TaNbC2 [C2/m] was studied in SevenNet-l3i5 (machine-learned potential), where its cell volume per atom equals 11 A^3/atom.
Within DFT (r2SCAN), orthorhombic ZrNb2N3 [Amm2] is found to have a cell volume per atom of 11 A^3/atom.
trigonal Ga2AsBi [P3m1] was studied in PET-OMat-S (machine-learned potential), where its cell volume per atom equals 29 A^3/atom.
Within SevenNet-0 (machine-learned potential), monoclinic Ni2GeSi [P21/m] is found to have a cell volume per atom of 13 A^3/atom.
orthorhombic Ti2GeO6 [C222] was studied in MACE-MPA-0 (machine-learned potential), where its cell volume per atom equals 19 A^3/atom.
Within Tersoff (force field), orthorhombic tridymite (silicon dioxide) [C2221] is found to have a cell volume per atom of 16 A^3/atom. In the lab, it shows a volume of 15.08 Å³/atom (diffraction).
cubic NaIn [Pm-3m] was studied in DFT-PBE, where its cell volume per atom equals 27 A^3/atom. In the lab, NaIn (Fd-3m) shows a volume of 24.63 Å³/atom (diffraction).
Within PET-OMAD-S (machine-learned potential), CuPt-ordered Ga2AsSb [R3m] is found to have a cell volume per atom of 26 A^3/atom.
Within DFT (LDA), zircon-type hafnium orthosilicate is found to have a cell volume per atom of 10 A^3/atom. In the lab, it shows a volume of 10.73 Å³/atom (diffraction).
Ta4As3P [C2] was studied in DFT-PBE, where its cell volume per atom equals 17 A^3/atom.
SnCSi4 [P2/c] was studied in PET-OMat-S (machine-learned potential), where its cell volume per atom equals 18 A^3/atom.
Within PET-OMAD-S (machine-learned potential), MoP [P-6m2] is found to have a cell volume per atom of 14 A^3/atom. In the lab, it shows a volume of 14.35 Å³/atom (diffraction).